DFT results

compound	symmetry	case	functional	volume [Å³/atom]	experimental value
Na2ZnSiS4	I-4, no. 82	-	mBEEF	22.4	-
Ca3PdAg2	P4/mmm, no. 123	-	r²SCAN	23.8	-
TaGe2	Fddd, no. 70	-	r²SCAN	16.2	TaGe2 (P6222): volume 15.79 Å³/atom (diffraction)
CaAg2	Imma, no. 74	-	r²SCAN	23.0	volume 23.05 Å³/atom (diffraction)
GaGeP	P3m1, no. 156	-	LDA	20.4	-
Ti2HfC3	Immm, no. 71	-	r2SCAN+SOC	11.0	-
rock-salt TaC	Fm-3m	-	BEEF-vdW	11.2	volume 11.04 Å³/atom (diffraction)
AcScTeO6	P312, no. 149	uniaxial strain ε = -1% along [0001]	PBEsol+D3(BJ)	14.3	-
Nb11Os	Immm, no. 71	under an applied pressure of 12 GPa	optPBE-vdW	16.7	-
CsLaIn2I6	R3	+0.8% biaxial strain in the (0001) plane	LDA	45.6	-
Cs2NaIrCl6	Fm-3m, no. 225	uniaxial strain ε = -0.8% along [110]	PET-OMAD-S (machine-learned potential)	26.4	-
CuNiH3	Pm-3m, no. 221	-	GGA-PBEsol	6.4	-
SnPbGe2	Pmc21, no. 26	-	GGA-PBEsol	30.0	-
MgHg2Te3	Cmc21, no. 36	-	GGA-PBEsol	34.1	-
ordered Rb0.5Cs0.5IO3	Pm, no. 6	-	r²SCAN	19.7	-
Cr3Si-type Mo3Al	-	-	r2SCAN+rVV10	15.1	-
Y2AuPd	Fm-3m, no. 225	-	GGA-PBEsol	21.6	-
InAlPBi	P2221	-	LDA	27.3	-
Ti7GaN2	Fm-3m, no. 225	-	GGA-PBEsol	13.8	-
Mg2Zr3In3	C222	-	HSE12s	22.5	-
VWPd2	Cmmm	-	GGA-PBEsol	14.3	-
ordered SrS0.5Se0.5	R-3m, no. 166	-	r²SCAN	29.2	-
Ca3ZnO	Pm-3m, no. 221	-	LDA	20.8	-
YOH	R-3m, no. 166	-	MS0	12.6	-